Experiment gives PbHfO3 (Pbam) a volume of 14.10 Å³/atom (100 K, diffraction). At the SevenNet-0 (machine-learned potential) level, PbHfO3 [Cm] shows an average volume per atom of 14.5 Å³/atom.
According to r2SCAN, orthorhombic Ag5Cu [No. 47] has a lowest Γ-point phonon frequency excluding acoustic modes (imaginary reported as negative) of 45.35 1/cm.
According to r2SCAN, rhombohedral CaGe2Ir [No. 166] has an average volume per atom of 19.6 Å³/atom.
According to PBEsol, monoclinic CsH6K2N3 [No. 8] has an average electron effective mass of 0.41 m_e.